Calculated properties

Crystal	Symmetry	Case	Functional	Remark	Result	measured
MoTaC2	No. 187	V(C)^× center, vs. pure elements, 36 atoms/cell	GGA-PBEsol	-	formation energy E_f 1.3 eV	-
beta-Ga2O3	No. 12	(100) surface, 17.9 Å thick film	GGA-PBE	-	E_vac − E_CBM 5.0 eV	electron affinity = 4 eV (single crystal, (100) face, photoemission spectroscopy)
ZnHgSe2	No. 160	(11-20) surface, 10.4 Å thick film	HSE	-	VBM depth below vacuum 6.0 eV	-
TaTiSi2	No. 71	-	MACE-MPA-0 (machine-learned potential)	-	formation energy from the elements -0.4 eV/atom	-
Fe3InO4Cl4	-	2D slab	r²SCAN	not the ground state	net magnetic moment μ 1.2 μ_B/atom	-
Ga4TeSe3	No. 10	2D slab, number of layers: 1	DFT-LDA	doubtful	VBM depth below vacuum 5.7 eV	-
Ga2Co	No. 123	(001) surface, 5.7 Å thick film	GGA-PBE	-	density of states N(E) averaged over approximately EF ± 0.2 eV 0.759 states/eV per atom	-
Sn2GeSi3N8	No. 6	Bi(Si) center (site 3 of 3), 1 out of 6	PBE+D3	doubtful: it includes the strain energy of another functional's geometry	substitutional energy 6.4 eV	-
B6P	No. 166	V(P)^× center, cell size N_atoms = 28	WC	-	total magnetic moment per cell 0.991 Bohr magnetons; maximum atom-resolved spin moment 0.507 Bohr magnetons	-
Zr3TiC4	Pm-3m	Cl substituting for C (next to 6 Zr), 1 in 16	GGA-PBEsol	-	substitutional energy 0.2 eV	-
Al8As3PBi4	No. 160	-	GGA-PBE	-	calculated band gap 0.0 eV	-
GaSb	-	-	PET-MAD-S 1.6 (machine-learned potential)	-	volume 29 Å³/atom	-
LiRbF2	No. 15	(001) surface, 3.9 Å thick film	HSE06@PBE	-	E_vac − E_CBM 0.9 eV	-
K2NiF4-type VSr2O4	-	(001) surface, 12.6 Å thick film	AM05	-	density of states N(E) averaged over approximately EF ± 0.2 eV 0.353 states/eV per atom; spin polarization near the Fermi level 81.88 %; maximum atom-resolved spin moment 0.663 Bohr magnetons	-
ZrHf3O8	No. 25	N(O) center (site 2 of 6), N doping level: 12.5%	vdW-DF	doubtful: the moment doesn't fit the electron count, so bands are partly filled on this k-mesh	total magnetic moment per cell 0.644 Bohr magnetons; maximum atom-resolved spin moment 0.404 Bohr magnetons	-
Fe2PBr	No. 99	2D slab, N = 2 layers	DFT-LDA	doubtful	electron work function 5.6 eV	-